Computed values

Within r2SCAN, H4 Li2 Pd1 (I4/mmm) ((001) biaxial strain, ε = +1.5%) is found to have an energy difference ΔE with respect to the unstrained lattice of 0.675 meV per atom and an average in-plane normal stress (+ tensile, − compressive) of 1.353 GPa. Within SevenNet-l3i5 (machine-learned potential), LaCuO3 (R-3c) is found to have a V/N of 11.8 Å3/atom. Measurements on it find a volume of 11.54 Å³/atom (diffraction).